Calculations on rhombohedral CuCrS2 (copper chromium disulfide) (R3m) with r²SCAN yield a highest spin moment of any atom of 2.760 μB. Experimentally, it has an ordered moment of 2.37 μB (for Cr, by neutron diffraction).